Calculated properties

Hf2ZrTiS8 (space group Pm, monoclinic), ultrathin sheet, 2 layers
functional: r²SCAN+D3(BJ)
CBM depth below vacuum: 5.6 eV

KBa3Nb4O12 (space group P4/mmm), neutral Nb vacancy, 40-atom cell, from the pure elements
functional: vdW-DF-cx
remark: doubtful: it includes the strain energy of another functional's geometry
energy of formation: 4.4 eV

NbNiGe (space group I4/mmm), (001) surface, 12.9 Å film
functional: HSE
remark: doubtful: it includes the strain energy of another functional's geometry
surface energy: 2.1 J m-2

Ni5SnAs2 (space group Immm, orthorhombic)
functional: WC
mean density of states in a window of roughly ±0.2 eV centred on EF: 0.695 states/eV per atom

Ta5Nb3C4 (space group Cm)
functional: MS-PBEl
mean density of states in a window of roughly ±0.4 eV centred on EF: 0.316 states/eV per atom

chalcopyrite MgSiP2, Mg-site Zr (Zr(Mg)), 1 in 10
functional: DD-RSH-CAM
calculated maximum gap around the Fermi energy: 1.226 eV
calculated energy gap between occupied and unoccupied states: 0.426 eV
total spin magnetic moment of the cell: 1.998 μB
largest on-site spin moment: 0.939 μB
observed: undoped MgSiP2 (chalcopyrite, I-42d): band gap = 2.34 eV (UV-vis-NIR transmittance)

Sr2SnO4 (space group P42/ncm, tetragonal), Sr-site Y (Y(Sr)), 1 in 8
functional: HSE
calculated maximum gap around the Fermi energy: 3.779 eV
calculated energy gap between occupied and unoccupied states: 0.000 eV
observed: undoped Sr2SnO4 (Cmce): optical gap = 4.6 eV (roughly, at an unstated temperature, by optical absorption)

HgPtCl6 (space group C2/m, monoclinic), ultrathin sheet, 1 layer
functional: vdW-DF2
remark: doubtful: it includes the strain energy of another functional's geometry
enthalpy of formation: -0.5 eV atom⁻¹

Pd3Sb2 (space group Ibam), (010) surface, 10.9 Å film
functional: HSE
work function: 4.6 eV

MgTi3O6(11-20) slab (space group R-3, rhombohedral), 5.2 Å film
functional: LDA
CBM depth below vacuum: 4.1 eV

CaCo6As4 (space group P-6m2, hexagonal), Co-site Ir (Ir(Co)) (11-fold site), 1 in 18
functional: LDA
mean density of states in a window of roughly ±0.4 eV centred on EF: 0.708 states/eV per atom

PbAl2TiO6(001) slab (space group C2/c, monoclinic), 5.5 Å film
functional: GGA-PBEsol
surface energy: 0.8 J m-2

Y2CuAl3(10-10) slab (space group P63/mmc, hexagonal), 14.3 Å film
functional: r²SCAN
surface energy: 1.3 J m-2

Mg2Sc2Ir4B (space group I4/mmm)
functional: SevenNet-0 (machine-learned potential)
enthalpy of formation: -0.8 eV atom⁻¹

Sn2OFBr (space group Cmme, orthorhombic)
functional: r²SCAN
enthalpy of formation: -1.5 eV atom⁻¹

WC-type RuB
functional: r²SCAN+SOC
mean density of states in a window of roughly ±0.4 eV centred on EF: 0.285 states/eV per atom

Au4AgZn2Al (space group R-3m), neutral Au-on-Ag antisite, 32-atom cell, from the pure elements
functional: GGA-PBEsol
energy of formation: 0.1 eV

BaSr3Au4Sn4 (space group C2/m, monoclinic)
functional: GGA-PBEsol
mean interatomic distance between barium and its 12 nearest neighbouring atoms: 3.617 Å
mean interatomic distance between strontium and its 12 nearest neighbouring atoms: 3.425 Å

MnNiCu2(100) slab (space group I-4m2, tetragonal), 7.2 Å film
functional: MS-B86bl
work function: 4.2 eV

Ca3Cu2Al7(100) slab (space group C2/m, monoclinic), 9.0 Å film
functional: GGA-PBEsol
surface energy: 1.1 J m-2

Hf6C5 (space group R-3m, rhombohedral), neutral Hf-site vacancy (V(Hf)) (site 1 of 3), 33-atom cell, C-rich
functional: GGA-PBEsol
energy of formation: 2.2 eV

Ti6CuAl (space group P-6m2), neutral Al-on-Ti antisite (site 1 of 2), 24-atom cell
functional: LDA
mean density of states in a window of roughly ±0.4 eV centred on EF: 1.300 states/eV per atom

Mn4AlC2As (space group P-6m2), (11-20) surface, 7.3 Å film
functional: HSE
total magnetic moment per atom: 1.4 Bohr magnetons per atom

MoRu2(0001) slab (space group P63/mmc, hexagonal), 13.0 Å film
functional: r²SCAN
mean nearest-neighbor separation: 2.601 Å
slab thickness d between the centres of the outermost atoms: 10.75 Å
minimum interatomic distance: 2.592 Å

In2Te5 (space group C2/m)
functional: rVV10
Hill shear modulus: 11.75 GPa
VRH Young's modulus: 29.89 GPa
Voigt-Reuss-Hill Poisson ratio ν_VRH: 0.272

Ga4AlN2P3 (space group R3m, rhombohedral)
functional: GGA-PBEsol
remark: doubtful: it relaxed to a cell whose proportions differ from the given one's by over 8%
mean density of states in a window of roughly ±0.4 eV centred on EF: 0.070 states/eV per atom

YB4 (space group P4/mbm, tetragonal), Y-site Sr (Sr(Y)), 1 in 8
functional: GGA-PBEsol
substitution energy E_sub: 1.5 eV

RuCuZn2 (space group P4/mmm, tetragonal), neutral Cu-site vacancy (V(Cu)), 32-atom cell, from the pure elements
functional: r²SCAN
energy of formation: 0.9 eV

TiNiSi (space group P-62m, hexagonal)
functional: GGA-PBEsol
mean density of states in a window of roughly ±0.2 eV centred on EF: 0.647 states/eV per atom
Hill shear modulus: 105.9 GPa
VRH Young's modulus: 267.4 GPa
second-order elastic constant C11: 306.3 GPa
second-order elastic constant C12: 121.2 GPa
second-order elastic constant C13: 134.6 GPa

CaNiSi3 (space group I4mm, tetragonal)
functional: BEEF-vdW
mean density of states in a window of roughly ±0.2 eV centred on EF: 0.291 states/eV per atom

MgLa2RhO6 (space group P21/c), (010) surface, 11.2 Å film
functional: SOGGA
total magnetic moment per atom: 0.1 Bohr magnetons per atom

TaW4Mo (space group P21/m, monoclinic), Ta-site Ti (Ti(Ta)), 1 in 4
functional: r²SCAN
lattice constant a: 5.498 Å
cell parameter along the b axis: 4.492 Å
cell parameter along the c axis: 7.800 Å
mean distance between the dopant and its 8 nearest neighbours: 2.763 Å
volumetric strain based on volume per atom: -0.559 %